First-principles data

## SnGe15 in P3m1, neutral Ge vacancy (site 3 of 15), 48-atom cell
PBEsol results
mean outward shift of the defect site's first shell of neighbours: -0.451 Å
largest shift of a host atom: 0.617 Å

## BaReO3 in P63/mmc
PBE results
remark: doubtful: it includes the strain energy of another functional's geometry
formation energy: -1.87 eV per atom

## rutile TiO2 in P42/mnm, (101) surface, 9.9 Å film
HSE03 results
electron affinity: 4.18 eV
experiment: TiO2 (rutile, P42/mnm): electron affinity = 3.9 eV (approximate)

## ZB InP, (110) surface plane, film 18.7 angstroms in thickness
WC results
remark: doubtful: it includes the strain energy of another functional's geometry
surface energy: 0.69 J/m²
experiment: surface energy = 0.86 J/m² ((110) face, fracture surface energy)

## InGaNAs in P3m1, (11-20) surface plane, film 3.7 angstroms in thickness
r2SCAN results
remark: doubtful: it includes the strain energy of another functional's geometry
surface energy: -0.08 J/m²

## O1-NiO2, gold substitutional on nickel (Au_Ni), -0.5% biaxial strain in the (0001) plane, 1/9 doping
PBE+D3(BJ) results
calculated widest gap near the Fermi level: 0.853 eV
calculated gap between filled and empty levels: 0.000 eV

## WVO4 in Cmmm, (100) surface plane, film 10.0 angstroms in thickness
PBE results
mean distance to the nearest neighbour: 1.905 Å
distance between the film's outermost nuclei: 9.153 Å
shortest distance between two atoms: 1.774 Å

## Nb2S5 in Pmmn, (010) surface, 22.6 Å film
PET-OMAD-S (machine-learned potential) results
surface energy: 0.56 J/m²

## cubic AlP, (110) surface plane, film 5.8 angstroms in thickness
r2SCAN results
remark: doubtful: it includes the strain energy of another functional's geometry
surface energy: 1.10 J/m²

## FeB-type LaSi
PBE+D3 results
volume: 25.3 Å³ per atom
experiment: volume = 25.16 Å³/atom (diffraction)

## CrN in P-6m2, (11-20) surface plane, film 7.9 angstroms in thickness
PBE results
remark: doubtful
work function: 4.53 eV

## La2OSe2 in P21/c
HSE06 results
calculated band gap: 3.00 eV